Formula	Space group	Functional	Cell volume per atom [Å³/atom]	observed
K2ZnGeO4	I-4, No. 82	PBEsol	15.1	-
Cd4SnSSe4	R3m	r2SCAN	23.2	-
magnesium oxide	P3m1, No. 156	BEEF-vdW	12.3	MgO (Fm-3m): volume = 9.35 Å³/atom (300 K, diffraction)
Sr2Zn	I4/mmm, No. 139	SevenNet-l3i5 (machine-learned potential)	39.2	-